Computed values

When the (11-20) surface of InGaAl2N4 (P3m1) (4.8 Å film) is calculated with DFT-PBEsol, the electron affinity is 4.29 eV. We ran revPBE on the ordered Sc0.5Al0.5N (11-20) surface (P3m1) (5.0 Å film) and found that its electron affinity is 2.06 eV. When the orthorhombic lithium thiogallate (010) surface (11.8 Å film) is calculated with DFT-PBEsol, the electron affinity is 3.50 eV. When the (010) surface of SnGeO4 (Cmmm) (6.6 Å film) is calculated with PBE0@PBE, the electron affinity is 5.85 eV. We ran HSE06@PBE on the ordered Cd0.5Zn0.5Te (11-20) surface (P3m1) (6.8 Å film) and found that its electron affinity is 3.37 eV. When the Sr2Li2CTe (100) surface (Pmn2_1) (8.2 Å film) is calculated with DFT (LDA), the electron affinity is 2.44 eV. When a nanosheet of ordered BiSbSe1.5Te1.5 (Pm) (2 layers) is calculated with DFT (LDA) (remark: doubtful), the electron affinity is 5.03 eV. We ran HSE06@PBE on a sheet of CdCl2 (R-3m) (1 layer) and found that its electron affinity is 3.72 eV. We ran HSE06@PBE on a slab cut parallel to the (100) plane of ZrO2 (zirconia) (about 8 Å thick) and found that its electron affinity is 3.05 eV. We ran PBE0@PBE on a nanosheet of ordered GaTe0.25Se0.5S0.25 (P2/m) (2 layers) and found that its electron affinity is 3.26 eV. We ran PBE0@PBE on the (10-10) surface of wurtzite ZnO (P63mc) (11.4 Å film) and found that its electron affinity is 4.55 eV. As measured, the (10-10) surface of ZnO (P63mc) has an electron affinity of 4.6 eV ((10-10) face). When a nanosheet of 1T-SnSSe (2 layers) is calculated with PBEsol+D3(BJ)+SOC (remark: doubtful), the electron affinity is 5.60 eV.